Simulation summary

CrSn2 [No. 181] | PW91 (remark: not the ground state; doubtful: it includes the strain energy of another functional's geometry) | formation enthalpy 0.41 eV/atom
Nb3Cr3Ga2 [No. 25] | r²SCAN (remark: doubtful) | density of electronic states g(E) within roughly 0.2 eV on either side of the Fermi level 0.690 states/eV per atom | spin polarization near E_F 10.29 % | largest local spin magnetic moment μ_spin 2.359 μB
Mg2ZnO3 [No. 164], +3% strain along [0001], no Poisson relaxation | mBJ | computed smallest valence-to-conduction band gap at the same k-point 4.612 eV
orthorhombic barium metatitanate | GGA-PBE | computed smallest valence-to-conduction band gap at the same k-point 2.901 eV [experimental value: BaTiO3 (tetragonal, P4mm): smallest direct gap = 3.13 eV (single crystal, 298 K, from k^2 extrapolation, optical absorption edge)]
PbZnSSe [No. 156], uniaxially strained by -1.5% along [1-100] | vdW-DF2 (remark: doubtful: the gap is so narrow that the bands may be inverted) | effective mass of electrons 0.12 m0
Fe6CoPt [No. 123] | EAM (force field) | lowest zone-centre optic mode frequency (negative when imaginary) 102.0 1/cm
In2Al3P3As2 [R3m], +2.4% biaxial strain in the (0001) plane | HSE06+D3(BJ) | computed smallest valence-to-conduction band gap at the same k-point 2.045 eV
TiPdSi [No. 22] | GGA-PBE | mass density 6.619 g cm⁻³ | mean nearest-neighbour distance 2.615 angstrom | unit cell dimension a 4.886 angstrom | unit cell dimension b 8.472 angstrom | lattice parameter c 8.842 angstrom | ⟨d⟩ from the Pd site to its 10 NNs 2.751 angstrom
ordered In0.75Al0.25As [No. 6] | rev-vdW-DF2 (remark: doubtful: the gap is so narrow that the bands may be crossed or inverted) | computed smallest valence-to-conduction band gap at the same k-point 0.026 eV
Si4GeCSn2 [No. 8], ε_biax = +1.5% in the (001) plane | r²SCAN | unit cell dimension a 14.69 angstrom | unit cell dimension b 3.926 angstrom | lattice parameter c 6.696 angstrom | mass density 4.245 g cm⁻³ | mean nearest-neighbour distance 2.219 angstrom | shortest C–neighbor distance in the first coordination shell 1.940 angstrom
MnFePtNi9 [No. 99] | SevenNet-0 (machine-learned potential) | lowest zone-centre optic mode frequency (negative when imaginary) 80.00 1/cm
Y2TaNbO8 [C2], -1.2% uniaxial strain along [100] | MACE-MPA-0 (machine-learned potential) | strain energy E_s 0.966 meV/atom | σ_uniaxial (tensile > 0) -2.064 GPa
Na2ZnGe [No. 63] | GGA-PBE | atomic volume 23.7 Å3/atom [experimental value: volume = 23.45 Å³/atom (167 K, diffraction)]
ScRh6C2S2 [Pm] | PET-OMAD-S (machine-learned potential) | lowest zone-centre optic mode frequency (negative when imaginary) 18.91 1/cm
Sc4C2Ge [R3m] | r²SCAN+rVV10 | density of electronic states g(E) within roughly 0.2 eV on either side of the Fermi level 0.716 states/eV per atom
wurtzite indium monophosphide [No. 186] | GGA-PBEsol (remark: without LO-TO splitting) | maximum zone-center phonon frequency (no LO-TO splitting) 327 1/cm [experimental value: InP (F-43m): highest zone-centre phonon = 304 cm⁻¹ (at room temperature, by Raman scattering, on a single crystal)]
silver thioaluminate (AgAlS2) [No. 156] | AM05 (remark: doubtful) | effective mass of electrons 0.38 m0
chromic chloride (CrCl3), 2D slab, +1.5% in-plane biaxial strain | GGA-PBEsol (remark: without LO-TO splitting) | maximum zone-center phonon frequency (no LO-TO splitting) 375 1/cm
PbSnSSe [R3m] | DFT-LDA | formation enthalpy -0.32 eV/atom
Ga2AlNP2 [Imm2] | GGA-PBE | unit cell dimension a 3.643 angstrom | unit cell dimension b 3.706 angstrom | lattice parameter c 15.22 angstrom | mass density 3.917 g cm⁻³ | mean nearest-neighbour distance 2.183 angstrom | shortest P–neighbor distance in the first coordination shell 2.316 angstrom
BaCaTi2O6 [No. 123], at 4 gigapascals | GLLB-SC | effective mass of electrons 0.74 m0
CsNaGe2Br6 [No. 6] | PET-OMAD-S (machine-learned potential) (remark: without LO-TO splitting) | maximum zone-center phonon frequency (no LO-TO splitting) 213 1/cm
Ga3Al4P2As5 [No. 8], ε_biax = -2% in the (010) plane | GGA-PBEsol | computed band-gap energy 1.03 eV
TiMoSe3Te [No. 156] | DFT-LDA | density of electronic states g(E) within roughly 0.2 eV on either side of the Fermi level 0.309 states/eV per atom